| crystal | space group | functional | result | measured |
|---|---|---|---|---|
| rhombohedral PdMnF6 | R-3, #148 | PBE | magnetic moment per atom 0.00 Bohr magnetons per atom | - |
| PdSn | Fm-3m | r2SCAN | crystallographic density Dx 9.03 g cm⁻³; cohesive energy of the solid 3.90 eV/atom; DOS at EF 0.487 per eV per atom | - |
| orthorhombic RbBF4 | Pnma, #62 | r2SCAN | calculated Eg 8.94 eV | - |
| triclinic Sn2GaCsS6 | P1, #1 | HSE06 | calculated Eg 3.13 eV | - |
| Zr2NbC | P63/mmc | r2SCAN | crystallographic density Dx 6.83 g cm⁻³; signed distance to the hull of all other phases (positive above) 200 meV atom⁻¹; DOS at EF 0.56 per eV per atom | - |
| KMnBO3 | P213 | r²SCAN+U | magnetic moment per atom 0.00 Bohr magnetons per atom | - |
| Ti5ReSi4 | P4/m | r2SCAN | bulk modulus 174 GPa | - |
| β-TeO2 | - | r²SCAN+D4 | magnetic moment per atom 0.00 Bohr magnetons per atom | - |
| Cu3ScS3 | C2/m | r2SCAN | crystallographic density Dx 4.59 g cm⁻³; signed distance to the hull of all other phases (positive above) 42 meV atom⁻¹; cohesive energy of the solid 4.42 eV/atom | - |
| hexagonal Ir5Eu | P6/mmm, #191 | r2SCAN | enthalpy of formation -0.16 eV/atom | - |
| monoclinic TlAsS2 | P21/c, #14 | r2SCAN | average volume per atom 27.1 Å^3/atom | volume 25.61 Å³/atom (diffraction) |
| rhombohedral Zr3Hf3N | R3, #146 | PBEsol | average volume per atom 19.4 Å^3/atom | - |
| orthorhombic HgPdC2N2 | Imm2, #44 | LDA | magnetic moment per atom 0.00 Bohr magnetons per atom | - |
| hexagonal Ir3Hf5B | P63/mcm, #193 | r2SCAN | enthalpy of formation -0.80 eV/atom | - |
| cubic Co7Ta4Si6 | Im-3m, #229 | PBE | average volume per atom 12.8 Å^3/atom | - |
| monoclinic TiAg2Br6 | C2/m, #12 | rev-vdW-DF2 | average volume per atom 27.6 Å^3/atom | - |